DFT results

Q: What does DFT (LDA) give for a freestanding sheet of Sn₃Ge₅S₄Se₄ (biaxial in-plane strain ε = +2%)?
A: The calculated bandgap energy is 0.85 eV.

Task: estimate the rev-vdW-DF2 result for monoclinic AlBAs₂ (C2/m).
Answer: mean atomic volume 18.4 A^3/atom

Q: What does DFT-PBEsol give for MgBe2As2 (P-3m1)?
A: The mean atomic volume is 15.7 A^3/atom.

Q: What does MACE-MPA-0 (machine-learned potential) give for cubic SrSnNbTiO₆ (F-43m)?
A: The formation energy from the elements is -2.63 eV atom⁻¹.

Task: estimate the DFT (LDA) result for rhombohedral VTaCSi (R3m) (-1% uniaxial deformation along [0001]).
Answer: mean atomic volume 12.4 A^3/atom

Task: estimate the PET-OMat-S (machine-learned potential) result for rutile MgF₂.
Answer: mean atomic volume 11.4 A^3/atom
As measured, MgF2 (P42/mnm) has a volume of 10.87 Å³/atom (diffraction).

Q: What does DFT-PBEsol give for rhombohedral Al₈AsP₃Sb₄ (R3m) (+3% uniaxial deformation along [11-20])?
A: The mean atomic volume is 25.3 A^3/atom.

Q: What does DFT-PBEsol give for TaNbN (P3m1) (+1% uniaxial strain along [0001], other dimensions held)?
A: The ⟨d_NN⟩ is 2.159 Å, the minimum first-shell distance around N is 2.154 Å and the longest N–neighbour distance in the first coordination sphere is 2.167 Å.

Q: What does MACE-MPA-0 (machine-learned potential) give for orthorhombic CdIn₂Se₂Te₂ (Aem2)?
A: The polycrystalline shear modulus in the Voigt-Reuss-Hill approximation is 12.77 GPa, the Young's modulus (Voigt–Reuss–Hill average) is 32.72 GPa, the highest zone-center phonon frequency of the computed cell is 192.8 cm^-1, the total energy with respect to the C2-ordered phase is 9.309 meV/atom, the polycrystalline Poisson's ratio ν (Hill average) is 0.281 and the polycrystalline longitudinal sound velocity is 2.820 km s⁻¹.

Q: What does DFT-r2SCAN give for cubic V (Im-3m)?
A: The bulk modulus K is 200 GPa.
Experiment gives it a bulk modulus of 158 GPa.

Q: What does PET-MAD-S 1.6 (machine-learned potential) give for rhombohedral Ga₄Al₃N₃As₄ (R3m)?
A: The stiffness matrix element C44 is 45.19 GPa.

Task: estimate the DFT-r2SCAN result for spinel FeCr₂S₄ (under an applied pressure of 8 GPa).
Answer: net magnetic moment μ 0.29 μB per atom
Measurements on FeCr2S4 (spinel, Fd-3m) at ambient pressure find a saturation moment per atom of 0.214 μB.

Task: estimate the DFT-PBEsol result for tetragonal Rb₂PtCl₄ (P4/mmm) (+1% uniaxial deformation along [110]).
Answer: mean transverse normal strain -0.418 %

Q: What does DFT-r2SCAN give for trigonal Cd₃S₂Se (P3m1) ((0001)-plane biaxial strain: -1%)?
A: The calculated direct gap E_g,dir is 1.060 eV.

Task: estimate the WC result for cubic InAu₃ (Fm-3m).
Answer: calculated bandgap energy 0.00 eV

Q: What does r²SCAN+D3(BJ) give for monoclinic Bi₂As₄SeTe₈ (Cm)?
A: The mean atomic volume is 29.8 A^3/atom.

Task: estimate the DFT-PBE result for tetragonal Sr₂TiRuO₆ (I4/m) (using the Sr₂HfRuO₆ cell parameters).
Answer: electronic DOS in a window of about ±0.2 eV centered on the Fermi energy 0.255 states/eV per atom, spin polarization near E_F -90.08 % and maximum local spin moment 1.385 μB

Task: estimate the DFT-PBE result for Sb (Fm-3m).
Answer: theoretical density 7.422 g/cm³, ⟨d_NN⟩ 3.377 Å, a 4.776 Å and average distance from the Sb site to its 12 nearest neighbors 3.377 Å
In the lab, it shows a = 4.61 Å (diffraction). In the lab, Sb (α, R-3m) shows a density of 6.68 g/cm³.

Q: What does DFT-PBE give for a freestanding sheet of KBiCl₄?
A: The valence band maximum below the vacuum level is 7.41 eV.

Task: estimate the PW91 result for orthorhombic HfTi₃Si₄ (Pmn2₁) (under biaxial strain of -1.5% in the (001) plane, other dimensions fixed) (remark: doubtful: the average over energy may be far from the value at the Fermi level itself, and can even change the other way).
Answer: electronic DOS in a window of about ±0.4 eV centered on the Fermi energy 0.376 states/eV per atom

Task: estimate the PBE0 result for monoclinic Pb₃Ti₂SnO₉ (Cm).
Answer: calculated bandgap energy 4.13 eV

Task: estimate the r²SCAN+rVV10 result for monoclinic InAlSe₂Te (Cm).
Answer: electronic DOS in a window of about ±0.2 eV centered on the Fermi energy 0.085 states/eV per atom

Q: What does DFT-PBE give for tetragonal MgZn₃O₄ (I-42m) ((001)-plane biaxial strain: +1.5%)?
A: The strain energy E_s is 1.616 meV/atom and the average in-plane stress (σ_xx + σ_yy)/2 (tensile > 0) is 1.425 GPa.

Task: estimate the DFT (LDA) result for GaB3N2P2 (Pmm2).
Answer: mean atomic volume 13.3 A^3/atom

Task: estimate the DFT-PBE result for trigonal AlIn₂N₃ (P-3m1).
Answer: calculated direct gap E_g,dir 0.950 eV

Task: estimate the PBE+D3(BJ) result for tetragonal PbS₂ (P4₂/nmc) (remark: doubtful).
Answer: c-axis length 9.289 Å

Q: What does MACE-MPA-0 (machine-learned potential) give for MnP-type CrP (Pnma)?
A: The mean atomic volume is 12.2 A^3/atom.
In the lab, it shows a volume of 12.47 Å³/atom (diffraction).

Task: estimate the PBE+D3(BJ) result for rhombohedral ZnCl₂ (R-3m).
Answer: calculated direct gap E_g,dir 4.298 eV

Q: What does r²SCAN+D3(BJ) give for orthorhombic HgCd₃S₂Se₂ (Pmm2) (remark: doubtful: it includes the strain energy of another functional's geometry)?
A: The formation energy from the elements is -0.63 eV atom⁻¹.

Q: What does DFT-PBEsol give for HfTaN2 (P-3m1)?
A: The electronic DOS in a window of about ±0.2 eV centered on the Fermi energy is 0.410 states/eV per atom, the mean Fermi speed is 4.953 10⁵ m/s, the free-carrier plasma energy averaged over all directions is 5.361 eV, the unscreened plasma energy in the basal plane is 5.968 eV, the product of resistivity and electron mean free path, averaged over directions is 9.890 10⁻¹⁶ Ω m² and the basal-plane ρλ is 7.978 10⁻¹⁶ Ω m².

Task: estimate the DFT-r2SCAN result for monoclinic AgCu₄ (C2/m) ((100)-plane biaxial strain: +1%).
Answer: calculated bandgap energy 0.00 eV

Task: estimate the DFT-PBEsol result for orthorhombic PtNiSi₂ (Pmn2₁) (Pm-ordered, unlike-pair fraction 100%).
Answer: electronic DOS in a window of about ±0.4 eV centered on the Fermi energy 0.301 states/eV per atom